Calculated properties

formula; space group; method; result; expt.
Ca4Sn3O10; No. 64; r2SCANh; "calculated smallest direct band-gap energy Eg,dir 4.22 eV; calculated density 4.583 g/cm^3; formation energy ΔEcp relative to the most competing phases 237 meV/atom"; -
In3AsTe3; No. 8; HSE06; calculated smallest direct band-gap energy Eg,dir 0.45 eV; -
BaYAgTe3; No. 63; HSE06+D3; "calculated smallest direct band-gap energy Eg,dir 1.59 eV; calculated energy gap including spin-orbit interaction 0.94 eV; calculated density 6.56 g/cm^3; formation energy ΔEcp relative to the most competing phases -44 meV/atom"; -
NiGe(BO3)2; R-3; HSE06; "calculated smallest direct band-gap energy Eg,dir 5.86 eV; calculated density 4.82 g/cm^3; formation energy ΔEcp relative to the most competing phases 3 meV/atom"; -
double perovskite Na2LiAlH6; -; HSE06; calculated smallest direct band-gap energy Eg,dir 3.90 eV; -
Ba5Ta4O15; P-3m1; r2SCANh; "calculated smallest direct band-gap energy Eg,dir 4.47 eV; calculated energy gap including spin-orbit interaction 4.35 eV; calculated density 7.98 g/cm^3; formation energy ΔEcp relative to the most competing phases -41 meV/atom"; band gap = 4.5 eV (powder, diffuse reflectance)
CuIn3P2S2; No. 115; HSE06; "calculated smallest direct band-gap energy Eg,dir 1.02 eV; calculated energy gap including spin-orbit interaction 1.01 eV"; -
γ-Li2BeSiO4; -; HSE06; calculated smallest direct band-gap energy Eg,dir 7.69 eV; -
La3AlO6; No. 36; HSE06; calculated smallest direct band-gap energy Eg,dir 5.85 eV; -
ZnGeN2; I-42d; HSE06; calculated smallest direct band-gap energy Eg,dir 2.96 eV; ZnGeN2 (Pna21): band gap = 3.2 eV
RaMo2TeO9; No. 4; HSE06; "calculated smallest direct band-gap energy Eg,dir 4.17 eV; calculated energy gap including spin-orbit interaction 4.08 eV"; -
PbCuF6; No. 2; HSE06; calculated smallest direct band-gap energy Eg,dir 2.84 eV; -
RbKS; Pnma; HSE06; calculated smallest direct band-gap energy Eg,dir 3.41 eV; -
alpha-RbN3; I4/mcm; HSE06; "calculated smallest direct band-gap energy Eg,dir 5.60 eV; calculated energy gap including spin-orbit interaction 5.60 eV"; -
Rb2NaP; P63/mmc; HSE06; calculated smallest direct band-gap energy Eg,dir 0.90 eV; -
Rb3BS3; No. 14; HSE06; calculated smallest direct band-gap energy Eg,dir 3.74 eV; -
LuPaO4; No. 123; r²SCAN; calculated smallest direct band-gap energy Eg,dir 2.78 eV; -
K2Mn3O7; P-1; HSE06; calculated smallest direct band-gap energy Eg,dir 3.43 eV; -
CuCd2GaTe4; I-42m; HSE06; calculated smallest direct band-gap energy Eg,dir 1.29 eV; -
zircon-type LuCrO4; -; HSE06; "calculated smallest direct band-gap energy Eg,dir 2.26 eV; calculated density 6.35 g/cm^3; formation energy ΔEcp relative to the most competing phases 4 meV/atom"; -
c-Si; -; HSE06; calculated smallest direct band-gap energy Eg,dir 3.31 eV; smallest direct gap = 3.4 eV (298 K, at Γ)
CsPaO3; No. 221; HSE06; "calculated smallest direct band-gap energy Eg,dir 4.95 eV; calculated density 7.97 g/cm^3; formation energy ΔEcp relative to the most competing phases 35 meV/atom"; -
CoAl2O4; Fd-3m; HSE06; "calculated smallest direct band-gap energy Eg,dir 5.20 eV; calculated density 4.43 g/cm^3; formation energy ΔEcp relative to the most competing phases -61 meV/atom"; "density = 4.37 g/cm³ (293 K); CoAl2O4 (Fd-3m): band gap = 3.9 eV (powder, nanostructure, diffuse reflectance)"
SrAgSF; P4/nmm; HSE06; calculated smallest direct band-gap energy Eg,dir 2.32 eV; -